DFT results

At the HISS level, ordered Si$_{0.5}$Ge$_{0.5}$C (Ama2) shows a mean atomic volume of 13.9 Å³/atom. According to DFT (PBEsol), IrCsTe$_2$ (P6$_3$/mmc) has a min. optical phonon freq. at Γ (imag. as negative) of 26.40 cm^-1. According to PET-MAD-S 1.6 (machine-learned potential), Hg$_5$CdS$_2$Se$_4$ (P1) (biaxially strained by -0.5% in the (001) plane) has a min. optical phonon freq. at Γ (imag. as negative) of 18.81 cm^-1. At the HISS level, Ga$_6$LaSi (P4/mmm) shows a mean atomic volume of 19.6 Å³/atom. According to rVV10, AcNaSbH (P$\bar{6}$m2) has a min. optical phonon freq. at Γ (imag. as negative) of 65.27 cm^-1. According to evGW0@r2SCAN, IrPS (P2$_1$3) has a calculated minimum direct band gap of 3.150 eV. At the SCAN level, Ti$_2$SiC (P4/mmm) (remark: doubtful: the cell and its end members may not have kept one structure) shows an energy of mixing ΔE$_{mix}$ (reference states: TiC and TiSi, both in space group Fm$\bar{3}$m) of 446.5 meV per atom. According to rev-vdW-DF2, GaCa$_3$N (Pm$\bar{3}$m) has a density of states within about 0.2 eV of the Fermi energy of 0.750 states/eV per atom. At the r2SCAN+D3(BJ)-ATM level, Nb$_2$N$_2$SO (P$\bar{1}$) shows a mean atomic volume of 12.2 Å³/atom. At the AM05 level, Ta3MoN2 (P3m1) shows an E$_f$ of -0.85 eV/atom. According to DFT (PBEsol), Rb3TlCl4 (I4/mmm) (-1.5% biaxial strain in the (100) plane) has a mean atomic volume of 33.2 Å³/atom. At the MACE-MPA-0 (machine-learned potential) level, anti-ReO3 copper nitride ([111] axis strained uniaxially by +1.5%) (remark: without LO-TO splitting) shows a maximum zone-center phonon frequency (no LO-TO splitting) of 594 cm^-1. Measurements on Cu3N (cubic anti-ReO3, Pm-3m) find a highest zone-centre phonon of 629.1 cm⁻¹ (film, FTIR reflectivity and transmissivity).